Simulation summary

Calculations on NiTaF6 (space group Fm-3m) with r2SCAN+rVV10 (remark: doubtful) yield a mean atomic volume of 15.9 Å^3/atom. Measurements on unstrained GdScO3 (Pnma) find a highest zone-centre phonon of 669 cm⁻¹ (single crystal, polarized Raman scattering at room temperature). Calculations on GdScO3 (space group Pnma) (+2% uniaxial strain along [100]) with r²SCAN (remark: without LO-TO splitting) yield a highest optical phonon frequency at Γ of 653 cm-1. Calculations on C4GeSi3Ta2 (space group R3m) (at 6 GPa) with HISS yield a calculated band gap Eg of 0.00 eV. With PBEsol, we obtain for Ge11Sn3 (space group R3m) a mean atomic volume of 25.3 Å^3/atom. With HSE06, we obtain for BeCd4SSe4 (space group Imm2) a calculated band gap Eg of 1.77 eV. Calculations on CaCdSe7Zn5 (space group R3m) with HSE06 yield a calculated minimum direct energy gap of 2.141 eV and a reciprocal of the direction-averaged inverse hole effective mass of 0.492 m0. Calculations on CuGeTa (space group I4/mmm) with PET-OMat-S (machine-learned potential) yield a mean atomic volume of 14.9 Å^3/atom. Calculations on HfNb2Mo3N6 (space group P312) with r²SCAN yield a DOS within ~0.4 eV of EF of 0.365 states/eV per atom. With SevenNet-0 (machine-learned potential), we obtain for SbScSe (space group P4/nmm) a C44 of 18.06 GPa, a Poisson's ratio from the Hill-averaged bulk and shear moduli of 0.303, a vL (polycrystal) of 4.123 km s⁻¹, a polycrystalline transverse sound velocity of 2.192 km s⁻¹ and a Debye temperature from elastic wave velocities of 249.8 K. With r²SCAN, we obtain for AlAs3Ga4N2 (space group C2) (at 16 GPa) (remark: without LO-TO splitting) a highest optical phonon frequency at Γ of 713 cm-1. Experiment gives GaRh (Pm-3m) a volume of 13.55 Å³/atom (diffraction). Calculations on CsCl-type GaRh with AM05 yield a mean atomic volume of 13.4 Å^3/atom. Calculations on Ca4ZnSe5 (space group I-4m2) with PBEsol yield a mean atomic volume of 31.6 Å^3/atom.